Al2SSe2 in Imm2, #44
functional: DD-PBE0
computed direct band gap: 3.653 eV

AuCu3O2 in P2, #3
functional: DFT (PBEsol)
E_form: -0.26 eV atom⁻¹

stannite Ag2ZnGeS4
functional: r2SCAN meta-GGA
E_form: -0.47 eV atom⁻¹
measured: Ag2ZnGeS4 (phase not stated): formation enthalpy -449.2 kJ/mol (298 K)

2H-tungsten(IV) sulfide, biaxially strained by +0.75% in the (0001) plane
functional: r2SCAN+D3(BJ)
elastic strain energy: 1.875 meV/atom
average in-plane normal stress (+ tensile, − compressive): 2.289 GPa

CrIr2 in Fmmm
functional: r2SCAN meta-GGA
electronic density of states near the Fermi level (within about 0.4 eV): 0.907 states/eV per atom
highest zone-center phonon frequency of the computed cell: 274.7 cm⁻¹

Cu5Ga in Cmmm
functional: DFT-LDA
electronic density of states near the Fermi level (within about 0.2 eV): 0.320 states/eV per atom

Ba2PtAgN in P4/mmm, #123
functional: SOGGA
electronic density of states near the Fermi level (within about 0.2 eV): 0.384 states/eV per atom

Ga2Al2As3Sb in C2
functional: DFT-LDA
lowest zone-center optical phonon frequency (negative if imaginary): 74.70 cm⁻¹

Fe6PbSi in P4/mmm, #123
functional: SOGGA11
electronic density of states near the Fermi level (within about 0.2 eV): 0.941 states/eV per atom
degree of spin polarisation around EF: -38.43 %
maximum local spin moment: 2.647 μ_B

Au3NbS3Te in R3m, #160
functional: revTPSS
remark: doubtful: it includes the strain energy of another functional's geometry
E_form: -0.23 eV atom⁻¹

GaAs (gallium monoarsenide) in P42/mnm, #136
functional: DFT (PBEsol)
remark: without LO-TO splitting
maximum zone-center phonon frequency (no LO-TO splitting): 285 cm⁻¹
measured: GaAs (F-43m): highest zone-centre phonon 268.2 cm⁻¹ (far-infrared ellipsometry)

Ba5Se4Te in Immm
functional: rev-vdW-DF2
remark: doubtful
average electron effective mass: 0.37 m_e

PbCaF4 in I41/amd
functional: DFT-LDA
atomic volume: 14.4 Å³/atom

Mg3Pt2AuGa3 in P-62m
functional: r2SCAN meta-GGA
atomic volume: 17.3 Å³/atom

VZrS3Te in P3m1, #156
functional: HSE03
net magnetic moment μ: 0.24 Bohr magnetons per atom

AuAg4 in Immm
functional: r2SCAN meta-GGA
atomic volume: 17.3 Å³/atom

KNaH4N2 in Pm, #6
functional: r2SCAN meta-GGA
mean high-frequency relative permittivity: 2.535
direction-averaged n(0): 1.592

Ca4AsSbO in I4mm, #107, biaxially strained by -0.8% in the (100) plane
functional: HSE06 hybrid DFT
lowest zone-center optical phonon frequency (negative if imaginary): 91.09 cm⁻¹

Ti2Ru3PtAl2 in I-4m2, #119
functional: vdW-DF3-opt1
atomic volume: 13.9 Å³/atom

GaBr2 (digallium tetrabromide) in C2/m, #12
functional: DFT-LDA
remark: doubtful: it relaxed to a cell whose proportions differ from the given one's by over 8%
atomic volume: 29.5 Å³/atom

ordered Ga0.2Al0.8N in Immm, #71, at 3 GPa
functional: HSE06 hybrid DFT
computed direct band gap: 4.941 eV

In4AlP2N3 in Imm2, #44
functional: DFT (PBEsol)
longitudinal wave velocity of the polycrystalline aggregate: 5.475 km/s
polycrystalline transverse sound velocity: 2.833 km/s
ΘD (elastic): 361.5 K

Zr2Nb2VN5 in P3m1, #156
functional: DFT (PBEsol)
electronic density of states near the Fermi level (within about 0.2 eV): 0.353 states/eV per atom
GH: 180.3 GPa
aggregate Young's modulus Y (VRH): 448.2 GPa
c11: 515.0 GPa
c12: 183.9 GPa
c13: 121.3 GPa

SrAu2InSn in Imm2
functional: DFT (PBEsol)
computed Eg: 0.00 eV

HfNi3 in Pm-3m
functional: optB88-vdW
E_form: -0.54 eV atom⁻¹
measured: HfNi3 (P63/mmc): formation enthalpy -200 kJ/mol

GaAl2P2As in Imm2, #44
functional: PET-OMat-S (machine-learned potential)
atomic volume: 21.7 Å³/atom

Sc3Co in P63/mmc, #194
functional: PET-OMat-S (machine-learned potential)
remark: without LO-TO splitting
maximum zone-center phonon frequency (no LO-TO splitting): 256 cm⁻¹

Ti4InSnC2 in P-6m2, #187, at the lattice parameters of Ti4InAlC2
functional: DFT (PBEsol)
bulk resistivity at room temperature: 16.5 micro-ohm cm

V2PdAgS4 in P-3m1
functional: PET-MAD-S 1.6 (machine-learned potential)
c44: 17.36 GPa
Poisson's ratio (Voigt–Reuss–Hill average): 0.318
longitudinal wave velocity of the polycrystalline aggregate: 5.293 km/s
polycrystalline transverse sound velocity: 2.734 km/s
ΘD (elastic): 357.9 K

CuMn2InTe4 in I-42m, #121
functional: TASK
maximum local spin moment: 4.439 μ_B

ordered GaP0.6Sb0.4 in I-4m2, #119
functional: DFT (PBEsol)
c33: 108.2 GPa
c44: 49.61 GPa
Poisson's ratio (Voigt–Reuss–Hill average): 0.250
Vickers hardness (empirical model): 6.220 GPa
longitudinal wave velocity of the polycrystalline aggregate: 5.021 km/s
polycrystalline transverse sound velocity: 2.899 km/s

LaSeCl in Pnma, #62, at the lattice parameters of LaTeCl
functional: evGW0@r2SCAN
computed direct band gap: 3.678 eV